We ran DFT (PBEsol) on CN4Zr5 (space group R-3m, no. 166) ((10-10) biaxial strain, ε = +0.8%) and found that its calculated bandgap is 0.0 eV.
When rubidium yttrium chromium oxide (RbYCr2O6) (space group P4/mmm, no. 123) (ferromagnetic (110) sheets with alternating magnetization) is calculated with DFT (PBE), the atomic volume is 11 Å3/atom.
When GaAlSb2 (space group P2/m) is calculated with PET-OMat-S (machine-learned potential), the K_0 is 43 GPa.
When intermetallic RhCu3 (space group Cmmm, no. 65) is calculated with DFT (PBE) (remark: without LO-TO splitting), the highest-frequency Γ mode without LO–TO splitting is 254 cm-1.
When chromium tungsten antimonide (CrWSb2) (space group P-3m1, no. 164) is calculated with MACE-MPA-0 (machine-learned potential) (remark: doubtful: it relaxed to a cell whose proportions differ from the given one's by over 8%), the atomic volume is 20 Å3/atom.
When ordered Sn0.375Ge0.625 (space group Pmm2, no. 25) is calculated with DFT-LDA, the electronic DOS in a window of about ±0.2 eV centered on the Fermi energy is 0.081 states/eV per atom.
When CGePbSn (space group Pmm2, no. 25) is calculated with PET-OMat-S (machine-learned potential), the VRH shear modulus G is 18.53 GPa, the Young's modulus (Voigt–Reuss–Hill average) is 49.55 GPa, the ν_H is 0.337, the v_L (polycrystal) is 3.291 km/s, the polycrystalline transverse sound velocity is 1.631 km/s and the Debye temperature from elastic wave velocities is 187.7 K.
When antifluorite Rb2S (space group Fm-3m, no. 225) is calculated with DFT (PBE), the minimum optical phonon frequency ω_min at the Γ point (imaginary modes negative) is 79.12 cm-1 and the direction-averaged optical dielectric constant is 3.183.
When gold gallium oxide (AuGaO2) (space group P3m1, no. 156) is calculated with r2SCAN meta-GGA (remark: doubtful), the electronic DOS in a window of about ±0.2 eV centered on the Fermi energy is 0.253 states/eV per atom.
When ordered In0.75Ga0.25Se (space group P3m1, no. 156) is calculated with PBE+D3(BJ), the effective mass of electrons is 0.08 m_e.
We ran DFT (PBE) on bismuth iron oxide (BiFeO3) (space group R3m, no. 160) and found that its atomic volume is 13 Å3/atom. When BiFeO3 (R3c) is measured, the volume is 12.46 Å³/atom (298 K, diffraction).
We ran DFT (PBE) on olivine-type AsLiMnO4 (+1% strain along the [001] axis, no transverse cell relaxation) (remark: not the ground state) and found that its effective mass of electrons is 0.42 m_e.
We ran PBE+D3 on AlB7N8 (space group P-6m2) and found that its calculated bandgap is 2.7 eV.
When sodium thallium iron oxide (Na3Tl3FeO4) (space group P6_3mc, no. 186) is calculated with PBE+U, the E_form is -1.2 eV atom⁻¹.
We ran DFT (PBE) on ordered Hf0.5Zr0.5N (space group P-6m2, no. 187) ((0001) biaxial strain, ε = -2%) (remark: doubtful) and found that its ⟨v_F⟩ is 4.888 10⁵ m/s.
We ran DFT (PBE) on CsSrBr3 (space group Pnma) and found that its lattice parameter a is 8.552 angstrom, its length of lattice vector b is 11.92 angstrom, its c lattice constant is 8.320 angstrom, its density is 3.606 g/cm^3 and its mean NN distance is 3.184 angstrom.